formula; space group; case; functional; remark; cell volume per atom [Å³/atom]; experimental value
ReMoS4; Amm2, No. 38; -; r2SCAN+D3(BJ); -; 18.0; -
Cd4MnSe2Te3; Imm2, No. 44; -; PET-OMat-S (machine-learned potential); not the ground state; 32.8; -
Li2AgPS4; I-42m, No. 121; -; PBEsol; -; 19.4; -
Ti2WAl; P4/mmm; -; PET-OMAD-S (machine-learned potential); -; 15.8; -
ZrTiSnS6; P3m1, No. 156; -; r2SCAN+D3(BJ); -; 21.6; -
BaZnBiF; P4/nmm, No. 129; -; PBEsol; -; 24.2; -
PbBrCl; P21/m, No. 11; -; rVV10; -; 31.5; -
Al5AsSb4; R3m; at 3 GPa; AM05; -; 26.8; -
ordered Sn0.125Si0.875; R3, No. 146; (0001)-plane biaxial strain: +1.5%; HSE06; -; 19.8; -
AuCu5; P-62m, No. 189; -; PET-OMat-S (machine-learned potential); -; 12.9; -
ordered CuIn0.5Ga0.5Te2; I-42m, No. 121; (001)-plane biaxial strain: +1.5%; N12; -; 28.8; -
Y2Ge2O7; C2/m, No. 12; (001)-plane biaxial strain: +1%; CHGNet 0.3.0+D3(BJ) (machine-learned potential); -; 14.4; unstrained Y2Ge2O7 (P43212): volume = 13.01 Å³/atom (295 K, diffraction)
HfAuMg2; F-43m, No. 216; -; HSE06; -; 19.2; -
stibnite Sb2S3; -; -1% uniaxial deformation along [001]; r2SCAN+D3(BJ); -; 24.5; unstrained Sb2S3 (Pnma): volume = 24.25 Å³/atom (173 K, diffraction)
MgCdZn4Te6; P3m1, No. 156; -; r2SCAN; -; 30.5; -
Ti2VMo2; R-3m, No. 166; -; optB88-vdW; -; 15.4; -
PdCuPO; P4/nmm, No. 129; -; MS-PBEl; -; 15.7; -
ordered NaCuSe0.5Te0.5; P-6m2, No. 187; -; r2SCAN; -; 21.8; -
Ag2CrInO4; C2/m, No. 12; -; PET-OMat-S (machine-learned potential); not the ground state; 14.0; -
Ni2CrS4; I-42m, No. 121; -; r2SCAN+rVV10; -; 18.2; -
zincblende Si0.5Ge0.5; -; (110)-plane biaxial strain: +1%; LDA; -; 21.4; -
ordered Sc0.5Al0.5N; C2/m, No. 12; -1% uniaxial deformation along [100]; r2SCAN; -; 9.9; -
ordered EuCo2As0.5P1.5; Amm2, No. 38; -; PET-OMat-S (machine-learned potential); doubtful: it relaxed to a cell whose proportions differ from the given one's by over 8%; 15.8; -
NaIrSeS; Cm; -; PET-OMAD-S (machine-learned potential); -; 18.8; -